Simulation summary

| compound | symmetry | case | theory | remark | result | expt. |
|---|---|---|---|---|---|---|
| SrHg3Ti4O12 | P63/mcm, #193 | - | Meep, on r2SCAN with the gap of HSE06 | - | metalens zone efficiency at 532 nm 59 % | - |
| YRe2AlC | Cmcm, #63 | - | r2SCAN | - | density 10.32 g cm⁻³; E_compound − E_competing phases 79 meV per atom; energy of cohesion 6.44 eV atom⁻¹; D(EF) 0.45 per eV per atom | - |
| CsK8Br | P3m1, #156 | - | r2SCAN | - | 300 K resistivity of 8-nm-wide square nanowires calculated with the r²SCAN functional 20.5 μΩ cm | - |
| CuSe | P4/nmm, #129 | - | r2SCAN | - | density 6.04 g cm⁻³; energy of cohesion 3.34 eV atom⁻¹; D(EF) 0.711 per eV per atom | CuSe (P63/mmc): cohesive energy = 603 kJ/mol (heats of formation); CuSe (klockmannite, P63/mmc): density = 6.121 g/cm³ |
| Gd2CrN2 | I4/mmm, #139 | - | r2SCAN | - | V/N 15.9 A^3/atom | - |
| MnGeO4 | P2/c, #13 | - | HSE06 | - | calculated energy band gap 2.96 eV | - |
| Cu3AuO2 | R-3m | temperature: 900, bands: hse06, carriers: electrons, doping: 19 | r2SCAN's bands fitted to HSE06's (with spin-orbit coupling) | - | energy gap Eg of the band structure used, at the HSE06+SOC level 1.71 eV | - |
| K3Pb5ThF17 | Pm, #6 | - | r2SCAN | - | shear modulus μ 19 GPa; E 51 GPa | - |
| Rb2Ra5Pd2Te2 | P-3m1, #164 | - | r2SCAN+rVV10 | - | bulk modulus B0 10 GPa | - |
| Ta2N3 | P-4m2, #115 | - | r2SCAN+rVV10 | - | width of the transparency window above the lowest plasmon 0.19 eV; width of the photon-energy interval showing hyperbolic behaviour 0.72 eV; CIE 1976 a,b chroma 4; L* value 63; CIE a* -1; b* -4 | - |
| PdAl3O6H2 | P-3m1, #164 | - | r2SCAN | - | calculated energy band gap 0.00 eV | - |
| kagome Fe3Sn2 | R-3m | - | r2SCAN | - | net magnetization 1.47 μB/atom | net moment = 1.26 μB/atom (roughly, at 5 K, by magnetometry, on a single crystal) |
| TbNi4Au | F-43m, #216 | - | r2SCAN | 4f moments left out | net magnetization 0.22 μB/atom | - |
| LiCa4AlAs4 | P21, #4 | - | r2SCAN | - | V/N 24.2 A^3/atom | - |
| Ta2Nb6B (151) surface | Cmcm, #63 | - | r2SCAN | - | surface energy per unit area 2.57 J m⁻² | - |
| Cu2ZnPdO4 | Cmmm, #65 | - | r2SCAN+U | - | maximum atomic magnetic moment μ_max 0.62 Bohr magnetons; saturation magnetization 0.00 T; energy of the lowest non-ferromagnetic order relative to the ferromagnetic state -17.8 meV per magnetic atom | - |